With DFT-PBE, we obtain for LiC (Immm) (under -1% of biaxial strain in the (001) plane) a unit cell dimension a of 3.592 Å, a b of 4.782 Å and a unit-cell parameter c of 5.387 Å. In experiments on LiC (Immm), a = 3.656, b = 4.834, c = 5.442 Å (single crystal, powder X-ray diffraction, on the paper's own axes).

With DFT-PBEsol, we obtain for ZrO2 (Pca21) a unit cell dimension a of 5.258 Å, a b of 5.054 Å and a unit-cell parameter c of 5.074 Å. As measured, it has a = 5.26, b = 5.068, c = 5.077 Å (diffraction, on the paper's own axes).